Simulation summary

PBE predicts that ordered In₀.₅Al₀.₅P (F4̄3m, No. 216) has a configurational energy (P4̄m2 ordering taken as zero) of 14.75 meV/atom.
HSE06 gives HfSSe (P3m1, No. 156) a computed smallest direct gap of 2.418 eV.
PBE+D3(BJ) predicts that SbAsF₆ (Pm, No. 6) ([100], [010] shear strain component = +3.6%) has a m_h* (harmonic average over directions) of 2.111 mₑ, a strain energy of 0.295 meV/atom and a shearing stress (τ) of 0.299 GPa.
LDA predicts that Co3GeSnS2 (R-3m) (-1.5% biaxial strain in the (0001) plane) (remark: doubtful: the smearing may have much effect on the result) has a magnetic moment per atom of 0.0 μB/atom.
PBE gives ordered Ga₀.₅Al₀.₅N (Pmn2₁, No. 31) (+1.2% uniaxial deformation along [100]) a longest Al bond length in the first coordination shell of 1.922 Å and an average transverse strain of -0.284 %.
LDA gives In₂Ga₂PAs₃ (R3m, No. 160) a volume per atom of 24 A^3/atom.
HSEsol gives ordered Sn₀.₂₅Si₀.₇₅O₂ (Cmmm, No. 65) a computed smallest direct gap of 5.256 eV.
PBEsol gives ordered Ge₀.₂₅Si₀.₇₅C (P3m1, No. 156) (remark: without LO-TO splitting) a top zone-centre optical mode of 898 cm^-1.
PBE predicts that CaY6Au (P-6m2) has a D_calc of 5.292 g/cc, an average nearest-neighbor distance ⟨d_NN⟩ of 3.430 Å, a lattice parameter a of 7.087 Å, a unit cell dimension c of 5.559 Å and an average nearest-neighbor distance at the 12-coordinate Au site of 3.481 Å.
r2SCAN gives BaMgSeTe (R3m) a computed band gap of 2.1 eV.
PBEsol predicts that YAl₂Cu₃O₆ (C2/m, No. 12) has a D_calc of 5.200 g/cc, an average nearest-neighbor distance ⟨d_NN⟩ of 1.884 Å, a lattice parameter a of 5.291 Å, a lattice constant b of 9.175 Å, a unit cell dimension c of 5.919 Å and a β (conventional cell) of 107.3 degrees.
SevenNet-0 (machine-learned potential) predicts that HfZr₂Ti₂N₅ (I4/mmm, No. 139) ((110) biaxial strain, ε = +1.2%) has a volume per atom of 11 A^3/atom.
PBEsol predicts that Hf₂GeSiO₈ (I4̄, No. 82) (-1.5% uniaxial deformation along [100]) has a unit cell dimension c of 10.48 Å, a D_calc of 8.169 g/cc, an average nearest-neighbor distance ⟨d_NN⟩ of 1.782 Å, a distance from hafnium to the closest atom in its first coordination shell of 2.087 Å, a longest Hf bond length in the first coordination shell of 2.303 Å and an average transverse strain of 0.496 %.
PBE gives NbP (I4₁md, No. 109) ((110) biaxial strain, ε = -3%) a volume per atom of 15 A^3/atom.
PET-OMAD-S (machine-learned potential) gives AuAgTl₆ (R3̄m, No. 166) (remark: without LO-TO splitting) a top zone-centre optical mode of 83 cm^-1.
PBE0 predicts that Ge₇Se₆Te (C2/m, No. 12) (pressure: 1.5 GPa) has a computed smallest direct gap of 0.706 eV.
r2SCAN gives CsKMgSe₂ (P4̄m2, No. 115) a m_e* of 0.32 mₑ.
MACE-MPA-0 (machine-learned potential) predicts that Ag₃Na₅O₄ (I4/mmm, No. 139) has an elastic constant C44 of 16.69 GPa, a ν (Hill average) of 0.242, a longitudinal sound speed in the polycrystalline material of 4.264 km/s, a polycrystalline transverse sound velocity of 2.488 km/s and a Debye temperature from elastic constants of 320.2 K.
PET-MAD-S 1.6 (machine-learned potential) gives CaAl₂ (P6/mmm, No. 191) (P6/mmm starting geometry) an elastic constant C44 of 45.76 GPa, a ν (Hill average) of 0.176, a longitudinal sound speed in the polycrystalline material of 6.539 km/s, a polycrystalline transverse sound velocity of 4.101 km/s and a Debye temperature from elastic constants of 476.6 K.
rev-vdW-DF2 gives AlBN₂ (P3m1, No. 156) a formation energy from the elements of -0.7 eV/atom.
PBE+D3 gives ordered AlSe₀.₅S₀.₅ (P6̄m2, No. 187) a lowest q = 0 optical phonon frequency ν_opt (minus sign if imaginary) of 25.14 cm^-1.
PBE predicts that cubic perovskite CsMgF₃ (+3% uniaxial deformation along [111]) has a m_h* (harmonic average over directions) of 1.436 mₑ, a strain energy of 4.624 meV/atom and a σ_uniaxial (tensile > 0) of 3.157 GPa.
HSE06 gives LiH2OCl (Cmcm) a computed band gap of 7.2 eV.
PBE gives HfPbO₄ (P4̄m2, No. 115) (remark: doubtful) a static k value of 60.
TPSS predicts that TiPtNi₂Si₄ (Pm, No. 6) (in the unit cell of ZrPtNi₂Si₄) has an electronic DOS in a window of about ±0.2 eV centered on the Fermi energy of 0.410 states/eV per atom.
PET-OMat-S (machine-learned potential) predicts that CaPbH4 (P-6m2) (remark: without LO-TO splitting) has a top zone-centre optical mode of 1021 cm^-1.
MACE-MPA-0 (machine-learned potential) gives In₃GaAs₃Sb (Amm2, No. 38) a bulk modulus of 47 GPa.
PW91 predicts that LiFeS₂ (C2/m, No. 12) (remark: doubtful) has an electronic DOS in a window of about ±0.4 eV centered on the Fermi energy of 0.724 states/eV per atom.
r2SCAN+D4 predicts that In3AlAs4 (R3m) (-1.5% biaxial strain in the (0001) plane) has a computed band gap of 0.3 eV.
PBEsol predicts that trirutile MgTa₂O₆ (+3.6% strain along [001], no Poisson relaxation) has a computed smallest direct gap of 2.879 eV. Experiment gives unstrained MgTa2O6 (P42/mnm) a band gap of 4.28 eV (absorption edge in optical transmission).
LDA gives K2Na2OBr2 (I4/mmm) a m_e* of 0.34 mₑ.
LDA gives GeS (R3m) (+1.5% biaxial strain in the (0001) plane, other dimensions held) an average nearest-neighbor distance ⟨d_NN⟩ of 2.562 Å, a distance from sulfur to the closest atom in its first coordination shell of 2.562 Å and a longest S bond length in the first coordination shell of 2.829 Å.